Calculated properties

1. calcium germanide (CaGe2), thin (11-20)-oriented layer, about 10 Å thick, with Ba for the outermost Ca: DFT (PBEsol) electron work function 2.49 eV
2. mercury aluminum tin oxide (HgAl2SnO6) in R-3, rhombohedral: SCAN+rVV10 average volume per atom 12.5 Å³ per atom
3. intermetallic TaNi6Ga in P4/mmm, tetragonal, neutral nickel on the gallium site (Ni_Ga), 32-atom cell: DFT (r2SCAN) density of states N(E) averaged over approximately E_F ± 0.4 eV 0.558 states/eV per atom, spin polarization around the Fermi energy -18.99 %, net spin magnetic moment per cell 1.948 Bohr magnetons, largest atomic spin magnetic moment 1.060 Bohr magnetons
4. Rb2TeBr4I2 in I4/m, (101) surface, 12.7 Å film: PET-MAD-S 1.6+D3(BJ) (machine-learned potential) specific surface energy 0.13 J m-2
5. intermetallic WRh3 in P6_3/mmc, hexagonal, rhenium-on-tungsten substitution (Re_W), 16.7% Re: r2SCAN+SOC density of states N(E) averaged over approximately E_F ± 0.4 eV 0.750 states/eV per atom
6. Rb4CuSi2O7 in P-1, triclinic, neutral native oxygen interstitial (O_i), 28-atom cell: r2SCAN+D4 net spin magnetic moment per cell 2 Bohr magnetons, largest atomic spin magnetic moment 0.619 Bohr magnetons
7. SnSb2Te4 in R-3m, Cd substituting for Sn, 1 in 4: hybrid DFT (HSE06) (remark: doubtful: it includes the strain energy of another functional's geometry) ΔE_sub -0.20 eV
8. ZnInPS in R3m, rhombohedral: HISS calculated smallest direct gap 2.075 eV, hole effective mass (harmonic mean over directions) 0.271 m_e
9. intermetallic HfIrAl5 in P4/mmm, tetragonal, titanium-on-hafnium substitution (Ti_Hf), 1 in 4: DFT-LDA (remark: doubtful: it includes the strain energy of another functional's geometry) ΔE_sub 0.19 eV
10. NaLi2InF6 in R3, Pb substituting for Li (site 1 of 2), 1 in 8: DFT (r2SCAN) ΔE_sub 5.26 eV
11. intermetallic FeIr4Al3 in P4/mmm, tetragonal: OFR2 density of states N(E) averaged over approximately E_F ± 0.4 eV 0.489 states/eV per atom, spin polarization around the Fermi energy -52.68 %, largest atomic spin magnetic moment 3.207 Bohr magnetons
12. Sr2FeNiO6 in Fm-3m, Mn substituting for Fe, 1 in 4: DFT (r2SCAN) (remark: doubtful) spin polarization around the Fermi energy -3.37 %, net spin magnetic moment per cell 16.14 Bohr magnetons
13. chromium rhodium arsenide (CrRhAs) in P31m, trigonal, molybdenum-on-chromium substitution (Mo_Cr), 1 in 9: DFT (PBEsol) (remark: not the ground state) ΔE_sub -0.29 eV
14. magnesium titanium indium sulfide (Mg2TiIn3S8) in R-3m, rhombohedral: hybrid DFT (HSE06) (remark: doubtful) calculated largest energy gap near the Fermi level 1.873 eV
15. strontium tin oxide (Sr2SnO4) in Fddd, orthorhombic: mBEEF calculated E_gap 3.12 eV [lab value: Sr2SnO4 (Cmce): optical gap = 4.6 eV (roughly, at an unstated temperature, by optical absorption)]
16. ZnAl4GeN6 in Cm, monoclinic, neutral aluminum vacancy defect (Vac_Al) (site 1 of 2), 36-atom cell, from the pure elements: DFT (r2SCAN) ΔE_f 9.11 eV
17. strontium gold gallium antimonide (Sr2Au3Ga4Sb) in C222, orthorhombic, zinc-on-gallium substitution (Zn_Ga) (site 1 of 3), 1 in 12: hybrid DFT (HSE06) density of states N(E) averaged over approximately E_F ± 0.4 eV 0.341 states/eV per atom
18. intermetallic AuAl2, thin (311)-oriented layer, about 13 Å thick, with In for the outermost Al: HISS+SOC calculated E_gap 0.00 eV
19. CaPt2AlSi in P4/nmm, (100) surface, 8.3 Å film: HSE12 (remark: doubtful: it includes the strain energy of another functional's geometry) specific surface energy 1.13 J m-2
20. intermetallic NbRh2Al, thin (110)-oriented layer, about 8 Å thick, with Cd for the outermost Al: HISS calculated E_gap 0.00 eV
21. intermetallic TaRh2Ni in I4/mmm, tetragonal: mBEEF density of states N(E) averaged over approximately E_F ± 0.2 eV 1.031 states/eV per atom, average band velocity magnitude at E_F 3.060 10⁵ m/s
22. ordered YTe0.5Se0.5 in P6_3/mmc, hexagonal, phosphorus-on-selenium substitution (P_Se), 1 in 8: hybrid DFT (HSE06) density of states N(E) averaged over approximately E_F ± 0.4 eV 0.274 states/eV per atom
23. intermetallic MgYAu2 in P4/mmm, tetragonal: hybrid DFT (HSE06) density of states N(E) averaged over approximately E_F ± 0.4 eV 0.409 states/eV per atom, Voigt–Reuss–Hill shear modulus 33.04 GPa, modulus of elasticity (Hill average) 87.22 GPa, c11 113.2 GPa, c12 51.97 GPa, c13 69.37 GPa
24. silver aluminum sulfide (AgAlS2) in P3m1, trigonal, titanium-on-silver substitution (Ti_Ag), 1 in 9: PBEsol+SOC net spin magnetic moment per cell 2.927 Bohr magnetons, largest atomic spin magnetic moment 1.637 Bohr magnetons, maximum absolute m_orb over all atomic sites 0.038 Bohr magnetons
25. Hf2ZrS4Se2 in Cm, monoclinic, 2D form, 1 layer: HSE06+D3 mean nearest-neighbour distance 2.563 angstrom, thickness excluding van der Waals radii 3.047 angstrom, lattice parameter a 3.674 angstrom, lattice constant b 19.09 angstrom
26. Hf2Ta2CN3 in P-3m1, trigonal, (11-20) slab, 6.1 Å film: AM05 density of states N(E) averaged over approximately E_F ± 0.2 eV 0.450 states/eV per atom
27. Na2GaAlO4 in I-4: DFT (r2SCAN) heat of formation -2.47 eV per atom
28. zirconium ruthenium silicide (Zr2Ru12Si7) in P-6, hexagonal, neutral ruthenium vacancy defect (Vac_Ru) (5-fold site), 42-atom cell: DFT (PBEsol) density of states N(E) averaged over approximately E_F ± 0.4 eV 0.770 states/eV per atom
29. ordered Ga7.5Al4.5Se6S5P in Cm, monoclinic, far pair: r2SCAN+D3(BJ) pair interaction energy (negative = attractive) -0.240 eV
30. KVS2O8 in R-3, F substituting for O (4-fold site), 1 in 32: DFT (r2SCAN) calculated largest energy gap near the Fermi level 1.401 eV, calculated E_LUMO − E_HOMO 0.000 eV
31. intermetallic Au5Cu2 in C2/c, monoclinic, (001) slab, 10.9 Å film: DFT (r2SCAN) calculated E_gap 0.00 eV
32. rubidium strontium chromium oxide (Rb2SrCr2O8) in R-3m, rhombohedral: DFT (r2SCAN) heat of formation -2.34 eV per atom